Simulation summary

With r²SCAN, we obtain for PdIn5 in P4/mmm (-1.5% uniaxial strain along [110]) a volume of 25.0 Å³/atom.

With BLYP, we obtain for La5CSe4 in I4 a volume of 29.1 Å³/atom.

Calculations on Ga₄AlMn₃Co₈ in Pm-3m, #221 with SevenNet-0 (machine-learned potential) yield a volume of 11.8 Å³/atom.

Calculations on CaBa₃Ge₂O₉ in P-3m1, #164 with r²SCAN yield a volume of 13.7 Å³/atom.

Measurements on In3S4 (Fd-3m) find a volume of 22.02 Å³/atom (diffraction). Calculations on In₃S₄ in Cmmm, #65 with PBEsol yield a volume of 22.3 Å³/atom.

With r²SCAN+D3(BJ), we obtain for Ga₅InTe₃Se₃ in Cm, #8 (external pressure of 1 GPa) a volume of 27.4 Å³/atom.

Calculations on ordered Ga₂Al₁.₅In₀.₅As₃Bi in Cm, #8 with HSE06 yield a volume of 25.7 Å³/atom.

Calculations on ordered InAs₀.₄Sb₀.₆ in R3m, #160 with PBEsol yield a volume of 32.1 Å³/atom.

Calculations on PdNbNO in P4/nmm, #129 with r²SCAN yield a volume of 10.8 Å³/atom.

As measured, Ta2O5 (Pmmm) has a volume of 12.73 Å³/atom (diffraction). With r²SCAN, we obtain for Ta₂O₅ in I4/mmm, #139 a volume of 14.2 Å³/atom.

With r²SCAN+D3(BJ), we obtain for Se₂F in C2/m, #12 a volume of 19.7 Å³/atom.

Calculations on Sr4Zn8SnGeSi6 in I-42m (at 7.5 GPa) with SevenNet-l3i5 (machine-learned potential) yield a volume of 18.3 Å³/atom.